HSE run on hexagonal diplatinum silicide finished: cell volume per atom = 14.4 A^3/atom [measured: Pt2Si (I4/mmm): volume 15.49 Å³/atom (diffraction)]
SCAN+rVV10 run on ZrPd5Ga (P4/mmm, no. 123) finished: cell volume per atom = 15.8 A^3/atom
r²SCAN run on Sc2In2GaN5 (R-3m) finished: cell volume per atom = 11.5 A^3/atom
r²SCAN run on Ca2Ni3Sn (R-3m, no. 166) finished: cell volume per atom = 17.6 A^3/atom